DFT results

When CdCO3 (R-3c) at ambient pressure is measured, the volume is 11.39 Å³/atom (diffraction).
Q: What does DFT (LDA) give for otavite (CdCO₃) (external pressure of 3 GPa)?
A: The average volume per atom is 10.6 Å3/atom.

Q: What does WC give for Cd₂Ge₂AsP₃ [C2]?
A: The average volume per atom is 22.8 Å3/atom.

Experiment gives GaS (P63/mmc) a volume of 21.57 Å³/atom (diffraction).
Q: What does r²SCAN+D3(BJ) give for 2H-GaS?
A: The average volume per atom is 21.4 Å3/atom.

Q: What does BEEF-vdW give for ScPd₂Au [P4/mmm]?
A: The average volume per atom is 17.0 Å3/atom.

As measured, TiS2 (C2/m) has a volume of 39.12 Å³/atom (diffraction).
Q: What does DFT-HSE06 give for TiS₂ [P2₁/c]?
A: The average volume per atom is 17.7 Å3/atom.

Q: What does DFT-PBEsol give for K₂Na₂MgZn₃P₄ [Fmm2] ([100] axis strained uniaxially by +3%)?
A: The average volume per atom is 21.3 Å3/atom.

Q: What does DFT-PBEsol give for half-Heusler HfIrSb [F-43m]?
A: The average volume per atom is 20.5 Å3/atom.

Task: estimate the BEEF-vdW result for Sb₄SSeTe₄ [Pm].
Answer: average volume per atom 32.9 Å3/atom